First-principles data

| Compound | Symmetry | Case | Theory | Result | expt. |
|---|---|---|---|---|---|
| wurtzite cadmium telluride | No. 186 | under +1.2% shear between [11-20] and [1-100] | DSH | theoretical direct gap Eg,dir 1.672 eV | CdTe (P63mc): band gap = 1.47 eV (film, UV-Vis absorption) |
| CS14 | No. 166 | P = 1.5 GPa | DD-RSH-CAM | theoretical direct gap Eg,dir 4.274 eV | - |
| K3SeO4F | P-43m | - | HSE | theoretical direct gap Eg,dir 6.222 eV | - |
| Sr5B3O9F | No. 8 | using the Ca5B3O9F cell parameters | HSE | theoretical direct gap Eg,dir 6.383 eV | - |
| M'-type lutetium tantalate | - | under biaxial strain of -1% in the (100) plane | HSEsol | theoretical direct gap Eg,dir 5.881 eV | - |
| InSc3N4 | No. 160 | under biaxial strain of +2.4% in the (0001) plane | GW (G0W0@r2SCAN) | theoretical direct gap Eg,dir 2.584 eV | - |
| Sb4SeSTe4 | No. 6 | - | sX-LDA | theoretical direct gap Eg,dir 0.308 eV | - |
| C6H18B3Cl6N3Pb3 | No. 161 | - | DD-RSH-CAM | theoretical direct gap Eg,dir 5.889 eV | - |
| Mg8SeTe7 | No. 25 | - | r2SCAN0 | theoretical direct gap Eg,dir 4.032 eV | - |
| In4AlPAs4 | No. 8 | under biaxial strain of +1% in the (001) plane | HSE | theoretical direct gap Eg,dir 0.919 eV | - |
| face-centered cubic Rn | - | - | HSE06+D3 | theoretical direct gap Eg,dir 6.072 eV; hole effective mass (harmonic mean over directions) 1.557 m_0 | - |
| monoclinic WO3 | P21/c | +1% biaxial strain in the (010) plane | GGA-PBEsol | theoretical direct gap Eg,dir 1.332 eV | unstrained WO3 (P21/c): smallest direct gap = 3.5 eV (direct optical gap, photoelectrochemical) |
| As4Se2S3 | No. 15 | -3.6% strain along [100], no Poisson relaxation | revPBE0 | theoretical direct gap Eg,dir 2.099 eV; 50th-percentile optical transition energy 5.444 eV | - |
| Ba2SnTiO6 | No. 225 | ε_[110] = -4.5%, uniaxial | HSE | theoretical direct gap Eg,dir 4.672 eV; E_strained − E_unstrained 25.52 meV atom⁻¹; uniaxial stress σ (positive in tension) -13.67 GPa | - |
| scandium niobate | No. 65 | ε_[100] = +1.6%, uniaxial | DSH | theoretical direct gap Eg,dir 4.356 eV | unstrained ScNbO4 (monoclinic wolframite-type, P2/c): band gap = 4.8 eV (powder, UV-vis diffuse reflectance) |
| Nb3VSe10 | No. 6 | under biaxial strain of +1% in the (001) plane | HSE06+D3(BJ) | theoretical direct gap Eg,dir 0.429 eV | - |